Simulation summary

(1 1 0)-oriented Bi1 Ga1 Ge2 surface (I-42d), 10.6 Å film / r2SCAN+SOC / computed band gap: 0.0 eV
In1 N4 Sc3 (Pmmn) / DFT (LDA) / computed band gap: 0.5 eV
rock-salt InP (Fm-3m) / DFT-HSE06 / computed band gap: 0.0 eV; vs observed: InP (F-43m): band gap = 1.35 eV (300 K)
S8 Se2 Sn5 (C2/m), two-dimensional (2D) nanosheet, 2 layers / r2SCAN+D3(BJ) / computed band gap: 1.3 eV; vs observed: bulk SnS1.6Se0.4 (alloy, P-3m1): band gap = 1.9 eV (300 K, piezoreflectance)
(0 0 1)-oriented Ag1 Cu3 surface (Imma), 14.7 Å film / DFT-r2SCAN / computed band gap: 0.0 eV
(0 1 0)-oriented Os1 Te2 surface (Pnnm), 12.8 Å film / DFT (LDA) / computed band gap: 0.0 eV
(1 0 0)-oriented Cl5 Ni1 Rb2 surface (I4mm), 7.0 Å film / HISS / computed band gap: 2.2 eV
Ba1 Pd1 S1 Se1 (P21/m) / evGW0@PBEsol / computed band gap: 0.9 eV
(10-10)-oriented Pd2 Sc3 Zn3 surface (P-62m), 17.9 Å film / DFT-HSE06 / computed band gap: 0.0 eV
(1 1 0)-oriented Nb1 Ta8 surface (I4/mmm), 20.9 Å film / DFT-r2SCAN / computed band gap: 0.0 eV
C4 Cu4 N4 S1 Se3 (R3m) / DFT (LDA) / computed band gap: 1.7 eV
(1 1 0)-oriented Ir3 Ni1 surface (P4/mmm), 3.8 Å film / DFT-PBEsol / computed band gap: 0.0 eV
(1 1 0)-oriented Ag2 Ge1 Hg1 S2 Te2 surface (Fmm2), 15.0 Å film / DFT-PBEsol / computed band gap: 0.5 eV
(1 0 0)-oriented Pd2 Sn2 Y1 surface (P4/nmm), 6.6 Å film / r2SCAN+SOC / computed band gap: 0.0 eV
Cl4 I1 Rb5 (C2/m) / HSE12 / computed band gap: 5.3 eV
(11-20)-oriented As2 Be2 Li1 Na1 surface (P-3m1), 9.5 Å film / DFT-HSE06 / computed band gap: 1.9 eV